{"formula": "L10 CoNi", "sg": "P4/mmm, tetragonal", "xc": "BLYP", "remark": "doubtful: it includes the strain energy of another functional's geometry", "E − E(R3̄m ordering) [meV per atom]": -3.884}
{"formula": "Ag₃Au₃Sn₂", "sg": "R3̄m, rhombohedral", "case": "constrained to the Ag₃Cu₃Sn₂ lattice", "xc": "DFT (PBE)", "N(E) within ~0.2 eV of EF [states/eV per atom]": 0.218}
{"formula": "thortveitite-type Zn₂V₂O₇", "xc": "SevenNet-l3i5 (machine-learned potential)", "volume [Å³ per atom]": 12.7, "expt.": "volume = 12.71 Å³/atom (diffraction)"}
{"formula": "1T-HfSe₂", "xc": "HSE06 hybrid DFT", "calculated bandgap [eV]": 0.92, "expt.": "band gap = 1.24 eV (300 K, transmittance and thermoreflectance)"}
{"formula": "zinc-blende CdSe", "sg": "F4̄3m, cubic", "xc": "DFT (PBEsol)", "G_Hill [GPa]": 15.36, "E_VRH [GPa]": 41.92, "elastic stiffness coefficient c11 [GPa]": 63.35, "elastic stiffness coefficient c12 [GPa]": 46.00, "elastic stiffness coefficient c44 [GPa]": 22.50, "expt.": "CdSe (F-43m): Young's modulus = 53 GPa (film, on GaSb (211)B substrate, nanoindentation); CdSe (P63mc): shear modulus = 15.3 GPa"}
{"formula": "Hf₂N₂S", "sg": "P3̄m1, trigonal", "xc": "PET-OMat-S+D3(BJ) (machine-learned potential)", "wavenumber of the lowest-lying optical phonon at the Brillouin zone centre (negative if imaginary) [cm^-1]": 118.0}
{"formula": "Ga₃AlP₃As", "sg": "Cm, monoclinic", "case": "+1.5% strain applied along the [010] axis", "xc": "DFT (PBEsol)", "lattice parameter a [angstrom]": 12.88, "lattice parameter b [angstrom]": 3.949, "unit-cell parameter c [angstrom]": 6.703, "density [g cm⁻³]": 4.001, "average nearest-neighbor distance [angstrom]": 2.368, "minimum first-shell coordination distance d_min of Ga [angstrom]": 2.348}
{"formula": "CdMnS₂", "sg": "R3m, rhombohedral", "xc": "DFT (PBEsol)", "remark": "not the ground state", "volume [Å³ per atom]": 23.0}
{"formula": "LaMg₃Si₂", "sg": "P6/mmm, hexagonal", "xc": "DFT (PBEsol)", "formation energy from the elements [eV per atom]": -0.21}
{"formula": "MnFe₃Sb₈O₁₆", "sg": "C222, orthorhombic", "xc": "PBE+U", "lattice parameter a [angstrom]": 12.46, "lattice parameter b [angstrom]": 12.46, "unit-cell parameter c [angstrom]": 6.070}
{"formula": "Ga₅P₃As₂", "sg": "R3m, rhombohedral", "xc": "GFN1-xTB (tight binding)", "G_Hill [GPa]": 35.37, "E_VRH [GPa]": 89.58, "elastic stiffness coefficient c11 [GPa]": 116.9, "elastic stiffness coefficient c12 [GPa]": 40.81, "elastic stiffness coefficient c13 [GPa]": 33.68, "elastic stiffness coefficient c33 [GPa]": 124.8}
{"formula": "ZnIn₆GeN₈", "sg": "P3m1, trigonal", "xc": "DFT-LDA", "remark": "doubtful: it includes the strain energy of another functional's geometry", "formation energy from the elements [eV per atom]": -0.20}
{"formula": "Pt₃PdGeSi₃", "sg": "Pm, monoclinic", "xc": "r2SCAN meta-GGA", "N(E) within ~0.2 eV of EF [states/eV per atom]": 0.242}
{"formula": "MnFe2Co2", "sg": "Fmmm", "xc": "MACE-MPA-0 (machine-learned potential)", "remark": "doubtful: it relaxed to a cell whose proportions differ from the given one's by over 8%; without LO-TO splitting", "top zone-centre optical mode [cm^-1]": 248}
{"formula": "TaAs", "sg": "I4₁md, tetragonal", "xc": "DFT (PBE)", "B0 [GPa]": 176}
{"formula": "zinc-blende SiC", "case": "(001)-plane biaxial strain: +1%", "xc": "PBE0", "calculated smallest direct gap [eV]": 6.405, "expt.": "unstrained SiC (3C, F-43m): smallest direct gap = 5.8 eV (X5v-X1c critical point transition, assigned with band calculation, reflectivity)"}
{"formula": "Ta₂NbW₃", "sg": "Cmmm, orthorhombic", "case": "(001)-plane biaxial strain: +2%", "xc": "DFT-LDA", "N(E) within ~0.2 eV of EF [states/eV per atom]": 0.716}
{"formula": "Hf₃SiO₈", "sg": "Amm2, orthorhombic", "xc": "DFT (PBEsol)", "density [g cm⁻³]": 9.134, "average nearest-neighbor distance [angstrom]": 1.906, "lattice parameter a [angstrom]": 3.600, "lattice parameter b [angstrom]": 6.588, "unit-cell parameter c [angstrom]": 10.60, "average distance from the Si site to its 4 nearest neighbors [angstrom]": 1.819}
{"formula": "PtCoAl₂", "sg": "P4/mmm, tetragonal", "xc": "DFT-LDA", "N(E) within ~0.2 eV of EF [states/eV per atom]": 0.489, "avg. Fermi velocity vF [10⁵ m/s]": 4.810, "spin polarization ratio near the Fermi energy [%]": -1.44, "largest single-site spin moment (m_max) [μB]": 0.589}
{"formula": "TiCl₄", "sg": "P2/c, monoclinic", "case": "constrained to the HfCl₄ lattice", "xc": "PBE+D3(BJ)", "calculated smallest direct gap [eV]": 2.473}
{"formula": "Cu6PtNi", "sg": "P4/mmm", "xc": "DFT (PBEsol)", "volume [Å³ per atom]": 11.8}
{"formula": "MnTe", "sg": "P63/mmc", "case": "+3.6% biaxial strain in the (0001) plane, other dimensions held", "xc": "DFT (PBEsol)", "calculated bandgap [eV]": 0.00, "expt.": "unstrained MnTe (NiAs type, P63/mmc): band gap = 1.27 eV"}
{"formula": "MoSiC₂", "sg": "P4̄m2, tetragonal", "xc": "DFT (PBE)", "formation energy from the elements [eV per atom]": 0.39}
{"formula": "alpha-PbO2-type SnO2", "sg": "Pbcn", "xc": "DFT (PBE)", "volume [Å³ per atom]": 12.6, "expt.": "SnO2 (P42/mnm): volume = 11.97 Å³/atom (diffraction)"}